YNi4Zn8 (I4/mmm) by r²SCAN → atomic volume 14 Å³ per atom
TiBr2 (P63/mmc) by HSE06+D3 → atomic volume 24 Å³ per atom
BaZnPF (P4/nmm) by HSE → atomic volume 21 Å³ per atom; vs measured: volume 20.42 Å³/atom (293 K, diffraction)
HfTaMo2 intermetallic (Fm-3m) by r²SCAN → atomic volume 17 Å³ per atom
Cd3Te2S (Cmc21) by r²SCAN → atomic volume 32 Å³ per atom
Al2B5 (R-3m) by r²SCAN → atomic volume 9 Å³ per atom
K10Sn(PO4)4 (P1) by r2SCAN+rVV10 → atomic volume 17 Å³ per atom
(SF3)(BF4) (I-42m) by HSE06+D3 → atomic volume 21 Å³ per atom; vs measured: (SF3)(BF4) (Pnma): volume 13.77 Å³/atom (diffraction)